Computed values

Task: estimate the optB86b-vdW result for ordered Mo0.5W0.5N2 (P-6m2) (superlattice with 2/2 periodicity).
Answer: calculated band gap 1.04 eV

Task: estimate the PET-OMAD-S (machine-learned potential) result for MoAsP (Pmc2_1) (superlattice with 1/1 periodicity).
Answer: bulk modulus 163 GPa

Q: What does BEEF-vdW give for Sr2SiGeO6 (P4/mmm) (1 + 1 superlattice)?
A: The hole mass (harmonic mean over directions) is 1.021 m_e and the median energy of the optical transitions is 9.707 eV.

Task: estimate the HSEsol+SOC result for Sc2TaNbN4 (R3m) (superlattice with 2/2 periodicity).
Answer: calculated band gap 0.37 eV

Q: What does r2SCAN meta-GGA give for chalcopyrite ZnSiP2 (I-42d)?
A: The mean electron mass is 0.35 m_e.
In experiments on it, the electron mass is 0.11 m_e (300 K, Hall effect).

Task: estimate the HSE06 hybrid DFT result for MoPt3 (Pm-3m).
Answer: calculated band gap 0.00 eV

Q: What does rMS-RPBEl give for BeCu2SiS4 (Amm2) (remark: doubtful: it includes the strain energy of another functional's geometry)?
A: The energy of formation is -0.44 eV/atom.

Task: estimate the HSE06 hybrid DFT result for alpha′-Ag3In.
Answer: density of states within about 0.4 eV of the Fermi level 0.249 states/eV per atom

Q: What does r2SCAN meta-GGA give for MnAl2Ge (P6_3/mmc)?
A: The volume is 14.3 Å³/atom.

Task: estimate the LAK result for MgPt2In (P4/mmm).
Answer: calculated band gap 0.00 eV

Task: estimate the r2SCAN meta-GGA result for PtAuAg2 (R-3m) (1 + 1 superlattice).
Answer: density of states within about 0.4 eV of the Fermi level 0.318 states/eV per atom

Task: estimate the DFT (PBEsol) result for antiperovskite Ca3SnO (Pm-3m).
Answer: volume 21.9 Å³/atom
In the lab, it shows a volume of 22.59 Å³/atom (diffraction).

Task: estimate the HSE12s result for AlB2-type YB2 (P6/mmm).
Answer: volume 12.0 Å³/atom
Experiment gives it a volume of 12.12 Å³/atom (diffraction).

Q: What does N12 give for Li2AgAuP4 (P1) (superlattice with 1/1 periodicity)?
A: The calculated band gap is 0.30 eV.

Q: What does PET-OMat-S (machine-learned potential) give for V2IrRh (Cmmm) (superlattice with 1/1 periodicity)?
A: The volume is 13.8 Å³/atom.

Q: What does r2SCAN meta-GGA give for Nb2NiRu (Pmmm) (superlattice with 3/3 periodicity)?
A: The density is 9.621 g/cm³, the mean distance to the nearest neighbour is 2.671 Å, the lattice constant a is 3.615 Å, the lattice constant b is 4.032 Å, the lattice constant c is 12.28 Å and the mean distance from Ru to its 14 nearest neighbours is 2.928 Å.

Q: What does r2SCAN meta-GGA give for GeSc2S2Te2 (Imm2)?
A: The volume is 25.2 Å³/atom.

Task: estimate the MACE-MPA-0 (machine-learned potential) result for Co8NiPd (Pmmn) (superlattice with 2/2 periodicity).
Answer: shear modulus (Hill average) 98.10 GPa, Young's modulus (Hill average) 251.7 GPa, Poisson's ratio (Hill average) 0.283, longitudinal speed of sound in a polycrystal 5.926 km/s, transverse speed of sound in a polycrystal 3.260 km/s and elastic Debye temperature 480.0 K

Task: estimate the EV93 result for NiPtO4 (P-3m1) (2 + 2 superlattice).
Answer: mean electron mass 1.47 m_e

Task: estimate the PET-MAD-S 1.6 (machine-learned potential) result for MgCuAgSnTe4 (P2) (2 + 2 superlattice).
Answer: energy of formation -0.39 eV/atom

Q: What does EAM (force field) give for Ni2Au (P-3m1)?
A: The volume is 13.3 Å³/atom.

Task: estimate the DFT (PBEsol) result for LuNbCo4 (F-43m).
Answer: lattice constant a 6.761 Å, density 10.82 g/cm³, mean distance to the nearest neighbour 2.522 Å and mean distance from Nb to its 16 nearest neighbours 2.835 Å

Q: What does HSE06 hybrid DFT give for In4HgSeTeS (P2/m) (superlattice with 1/1 periodicity)?
A: The calculated band gap is 0.00 eV.

Q: What does PBEsol+DMFT give for KNaNbCl2Br4 (C2/m) (superlattice with 2/2 periodicity)?
A: The largest lasting moment of a d shell in the paramagnet is 0.944 μB and the largest instantaneous moment of a d shell is 1.645 μB.